DFT results

hexagonal Tb3Co8Sn4 (P6_3mc) | PBE | formation energy from the elements: -0.30 eV/atom
tetragonal SrZrO3 (I4/mcm) | PW91 (remark: doubtful: it includes the strain energy of another functional's geometry) | formation energy from the elements: -3.47 eV/atom [experiment: SrZrO3 (orthorhombic perovskite, Pnma): formation enthalpy = -1768 kJ/mol (powder, 298.15 K, emf third-law analysis combined with binary oxide data)]